Task: estimate the PET-MAD-S 1.6 (machine-learned potential) result for tetragonal GeSb2S4 (No. 119) (remark: without LO-TO splitting).
Answer: top zone-centre optical mode 228 1/cm

Task: estimate the DFT (r2SCAN) result for cubic Si (No. 206) (remark: without LO-TO splitting).
Answer: top zone-centre optical mode 462 1/cm
As measured, Si (diamond cubic, Fd-3m) has a highest zone-centre phonon of 520 cm⁻¹ (single crystal, micro-Raman).